First-principles data

We ran r2SCAN+D3(BJ) on C10F8 (P21/c) (at 1.5 GPa) and found that its volume per atom is 10.9 Å3/atom. Experiment gives C10F8 (P21/c) at ambient pressure a volume of 11.76 Å³/atom (100 K, diffraction). When MnCo2Ga3 (P4/mmm, no. 123) is calculated with DFT-r2SCAN, the volume per atom is 12.4 Å3/atom. When Hf6NiBi2 (P-62m, no. 189) is calculated with DFT-r2SCAN, the volume per atom is 21.3 Å3/atom. When NaMoIn2F6 (P4/mmm, no. 123) (P4/mmm ordering, 67% unlike pairs) is calculated with DFT-PBEsol, the volume per atom is 15.7 Å3/atom. When C3H9ClGe (P21/m) (at 4 GPa) is calculated with rVV10, the volume per atom is 8.6 Å3/atom. When Ca2ScFe3O8 (Cm, no. 8) is calculated with DFT-r2SCAN, the volume per atom is 11.0 Å3/atom. We ran DFT-r2SCAN on BaCuGa3 (I4mm, no. 107) (+1.6% biaxial strain parallel to (001)) and found that its volume per atom is 21.6 Å3/atom. When AuTl (Pnma, no. 62) is calculated with DFT-HSE06, the volume per atom is 24.3 Å3/atom. We ran DFT-PBEsol on Ag2CdSiSTe3 (Cm, no. 8) and found that its volume per atom is 28.0 Å3/atom. We ran DFT-PBEsol on Y2Ge3Si2 (C2/m, no. 12) and found that its volume per atom is 19.3 Å3/atom. When N-niobium pentoxide is calculated with DFT-HSE06, the volume per atom is 14.0 Å3/atom. When Nb2O5 (C2/c) is measured, the volume is 11.91 Å³/atom (diffraction). We ran DFT-r2SCAN on Pd2Au3AgIn3 (P-62m, no. 189) (at p = 2.5 GPa) and found that its volume per atom is 17.8 Å3/atom. When ZrCo6Ge6 (P6/mmm) is calculated with DFT-r2SCAN, the volume per atom is 12.9 Å3/atom. Experimentally, it has a volume of 13.32 Å³/atom (diffraction). We ran DFT-PBEsol on BaCu2GaS4 (I-42m, no. 121) and found that its volume per atom is 20.6 Å3/atom. When NbRu2Ni (P4/mmm, no. 123) (-3.6% biaxial strain parallel to (100)) is calculated with DFT-r2SCAN, the volume per atom is 13.2 Å3/atom. When ordered Hf0.6Ti0.4Se1.8Te0.2 (P3m1, no. 156) (uniaxial [11-20] strain of -4.5%) is calculated with rev-vdW-DF2, the volume per atom is 23.4 Å3/atom. We ran vdW-DF3-opt1 on Ta7Pt6 (R-3m, no. 166) and found that its volume per atom is 16.6 Å3/atom. We ran DFT-r2SCAN on MnNi6Hg (P-6m2, no. 187) and found that its volume per atom is 12.2 Å3/atom. When In2Ga3N5 (R3m) (+0.5% uniaxial strain along [11-20]) is calculated with DFT-r2SCAN, the volume per atom is 13.1 Å3/atom. We ran DFT-HSE06 on GaAl6BN8 (P3m1, no. 156) and found that its volume per atom is 10.0 Å3/atom. We ran r2SCAN+D3(BJ) on Sr3Ir7Cu2 (R-3m, no. 166) (at p = 2.5 GPa) and found that its volume per atom is 17.3 Å3/atom. We ran PET-OMat-S (machine-learned potential) on Ba4CuAgAu2O8 (I4/mmm) (at 10 GPa) and found that its volume per atom is 16.4 Å3/atom. We ran HSEsol on CdMg5Te6 (P3m1, no. 156) and found that its volume per atom is 33.2 Å3/atom. We ran MACE-MPA-0 (machine-learned potential) on YScZr6Cu4 (I4mm, no. 107) and found that its volume per atom is 20.2 Å3/atom.